At the MACE-MPA-0+D3(BJ) (machine-learned potential) level, Ca2ZnO3 [Pnma] shows a lowest optical phonon at the zone centre (negative if imaginary) of 75.33 cm⁻¹.
According to DFT (r2SCAN), α-boron suboxide (at 2 gigapascals) has a volume of 7 Å³/atom. In experiments on B6O (R-3m) at ambient pressure, the volume is 7.34 Å³/atom (diffraction).
At the SevenNet-0 (machine-learned potential) level, NbW2CN2 [Cm] (remark: without LO-TO splitting) shows a highest zone-center phonon of 591 cm-1.
According to DFT (r2SCAN), Li5HF4 [R-3m] ((0001) biaxial strain, ε = +3%) has a static dielectric constant of 11.
At the TM level, Mg2GaSi [Amm2] (-2.25% strain along the [100] axis, no transverse cell relaxation) (remark: doubtful: the cell isn't fully relaxed) shows a density of states within about 0.2 eV of the Fermi level of 0.210 states/eV per atom, a mean Fermi velocity of 8.526 10⁵ m/s, an energy relative to the unstrained cell of 4.061 meV/atom and a uniaxial stress, positive in tension of -3.260 GPa.
At the DFT (r2SCAN) level, FeB-type manganese monoboride ((100) biaxial strain, ε = +1%) shows a longest distance from Mn to its first shell of neighbours of 2.242 Å and a strain normal to the (100) plane of -0.789 %.
According to DFT (PBEsol), niobium (Nb) [Fddd] has a density of states within about 0.2 eV of the Fermi level of 1.088 states/eV per atom and a mean Fermi velocity of 5.769 10⁵ m/s.
At the Stillinger-Weber (force field) level, CdHgZn2Se4 [P-42m] (+1.5% shear strain between [110] and [001]) (remark: without LO-TO splitting) shows a highest zone-center phonon of 312 cm-1.
According to DFT (PBEsol), MgTiZr2C [P4/mmm] has a resistivity at 300 K of 35 μΩ cm.
According to DFT (PBEsol), ordered Mg0.5Hg0.5S [P-4m2] has a volume of 24 Å³/atom.
At the MS1 level, half-Heusler YPdSb [F-43m] ((001) biaxial strain, ε = -2.4%) shows a volume of 23 Å³/atom.
According to hybrid DFT (HSE06), CaMnF6 [R-3] ((0001) in-plane biaxial strain of +1.5%, no out-of-plane cell relaxation) has a largest spin moment on one atom of 2.645 μB.
According to MACE-MPA-0 (machine-learned potential), zirconium disilicide (ZrSi2) [P6_222] has a volume of 16 Å³/atom. As measured, ZrSi2 (Cmcm) has a volume of 16.71 Å³/atom (diffraction).
At the hybrid DFT (HSE06) level, LiAgHgSiSe3Te [P1] shows a formation energy of -0.5 eV/atom.
According to DFT (LDA), iodine pentafluoride (IF5) [Cmc2_1] (remark: without LO-TO splitting) has a highest zone-center phonon of 654 cm-1.
At the hybrid DFT (HSE06) level, TiO3 [P6_3/mmc] shows a calculated band gap of 0.0 eV.